Simulation summary

Within PBEsol, wolframite-type NiMoO₄ (ε_biax = -1% in the (001) plane) (remark: not the ground state; without LO-TO splitting) is found to have a highest zone-center phonon of 786 cm⁻¹. As measured, unstrained NiMoO4 (P2/c) has a highest zone-centre phonon of 852 cm⁻¹ (polycrystal, 295 K, Raman spectroscopy).
ScMnNi4 (F-43m) was studied in PBEsol (remark: without LO-TO splitting), where its highest zone-center phonon equals 387 cm⁻¹.
Within r2SCAN, Rb₂SCl₆ (Fm-3m, No. 225) (+1% axial strain in the [111] direction) (remark: without LO-TO splitting) is found to have a highest zone-center phonon of 343 cm⁻¹.
Within SevenNet-0 (machine-learned potential), NbRu₄Al₃ (Pmmm, No. 47) (remark: without LO-TO splitting) is found to have a highest zone-center phonon of 343 cm⁻¹.
tetragonal AgInS₂ (+1% axial strain in the [100] direction) was studied in r2SCAN (remark: without LO-TO splitting), where its highest zone-center phonon equals 323 cm⁻¹.
ZrHfNiSi3 (Amm2) was studied in HSE06 (remark: without LO-TO splitting), where its highest zone-center phonon equals 378 cm⁻¹.
Within PBEsol, Ta₂O₅ (C2/m, No. 12) (ε_biax = -2% in the (100) plane) (remark: without LO-TO splitting) is found to have a highest zone-center phonon of 1011 cm⁻¹.
Fe2P2O7 (C2/m) was studied in PET-OMat-S (machine-learned potential) (remark: doubtful: it relaxed to a cell whose proportions differ from the given one's by over 8%; without LO-TO splitting), where its highest zone-center phonon equals 1070 cm⁻¹.
L21 HfPd₂Sn was studied in PBEsol (remark: without LO-TO splitting), where its highest zone-center phonon equals 147 cm⁻¹.
InSbSe₃ (Cmc2₁, No. 36) (-3% axial strain in the [100] direction) was studied in MACE-MPA-0+D3(BJ) (machine-learned potential) (remark: without LO-TO splitting), where its highest zone-center phonon equals 217 cm⁻¹.
ordered Ge₀.₆₂₅Sn₀.₃₇₅ (R3m, No. 160) was studied in SevenNet-l3i5 (machine-learned potential) (remark: without LO-TO splitting), where its highest zone-center phonon equals 225 cm⁻¹.
Within HSE06+D3, 3R-MoSe2 (R3m) (-2% uniaxial strain along [11-20]) (remark: without LO-TO splitting) is found to have a highest zone-center phonon of 373 cm⁻¹. Experiment gives MoSe2 (2H, P63/mmc) a highest zone-centre phonon of 353 cm⁻¹ (few layers, film, 2 layers, 300 K, confocal Raman).
Ti3MoC2As2 (P3m1) was studied in PBEsol (remark: without LO-TO splitting), where its highest zone-center phonon equals 644 cm⁻¹.
CaGeO₃ perovskite (Pnma, No. 62) was studied in r2SCAN+D3(BJ) (remark: without LO-TO splitting), where its highest zone-center phonon equals 807 cm⁻¹.
Within PBEsol, CsAg₂TlCl₄ (P2/m, No. 10) (remark: without LO-TO splitting) is found to have a highest zone-center phonon of 200 cm⁻¹.
rock-salt PbTe (Fm-3m) was studied in r2SCAN (remark: without LO-TO splitting), where its highest zone-center phonon equals 20 cm⁻¹. As measured, PbTe (Fm-3m) has a highest zone-centre phonon of 31.46 cm⁻¹ (rocksalt, 296 K, inelastic neutron scattering).
half-Heusler TiPdSn was studied in PET-OMAD-S (machine-learned potential) (remark: without LO-TO splitting), where its highest zone-center phonon equals 216 cm⁻¹.
TiMoS₂Te₂ (P3m1, No. 156) (shear strain of +1.5% between the [11-20] and [0001] directions) was studied in rVV10 (remark: without LO-TO splitting), where its highest zone-center phonon equals 374 cm⁻¹.
Within PBEsol, La₂AgCuSi₂ (P-6m2, No. 187) (remark: without LO-TO splitting) is found to have a highest zone-center phonon of 301 cm⁻¹.
Within SevenNet-0+D3(BJ) (machine-learned potential), PtSiS (Pca2₁, No. 29) (remark: without LO-TO splitting) is found to have a highest zone-center phonon of 417 cm⁻¹.
Within r2SCAN+D3(BJ)-ATM, KF₂ (R-3m, No. 166) (remark: without LO-TO splitting) is found to have a highest zone-center phonon of 550 cm⁻¹.
Within PBEsol, Heusler ScCu₂Al (remark: without LO-TO splitting) is found to have a highest zone-center phonon of 288 cm⁻¹.
MgCd₃Hg₂S₆ (P3m1, No. 156) was studied in HSE06 (remark: without LO-TO splitting), where its highest zone-center phonon equals 366 cm⁻¹.
Zn2HfO4 (Imma) was studied in SevenNet-l3i5+D3(BJ) (machine-learned potential) (remark: without LO-TO splitting), where its highest zone-center phonon equals 656 cm⁻¹.
TiCuGa₂ (P4/mmm, No. 123) was studied in HSE06 (remark: without LO-TO splitting), where its highest zone-center phonon equals 296 cm⁻¹.
YScO₄ (Cm, No. 8) (3 GPa) was studied in PBEsol (remark: without LO-TO splitting), where its highest zone-center phonon equals 915 cm⁻¹.
Within r2SCAN, hexagonal Mg₃BN₃ (biaxially strained by +1.5% in the (0001) plane, cell otherwise fixed) (remark: without LO-TO splitting) is found to have a highest zone-center phonon of 1830 cm⁻¹.
Ga₃Sb₃Te₄Se₂ (P-1, No. 2) was studied in PBEsol (remark: without LO-TO splitting), where its highest zone-center phonon equals 143 cm⁻¹.
BaSrGe₄Sb₄ (P2/m, No. 10) was studied in rVV10 (remark: doubtful: differences from other cells or methods may come from unequal k-meshes, smearings or other settings; without LO-TO splitting), where its highest zone-center phonon equals 171 cm⁻¹.
Within r2SCAN, PdSn2 (Fm-3m) (-3% uniaxial strain along [001]) (remark: without LO-TO splitting) is found to have a highest zone-center phonon of 144 cm⁻¹.
Within PBEsol, Sr₂AlNbO₆ (Fm-3m, No. 225) (remark: without LO-TO splitting) is found to have a highest zone-center phonon of 841 cm⁻¹.
Within CHGNet 0.3.0 (machine-learned potential), Cu3Au-type TiIr₃ (20 GPa) (remark: without LO-TO splitting) is found to have a highest zone-center phonon of 185 cm⁻¹.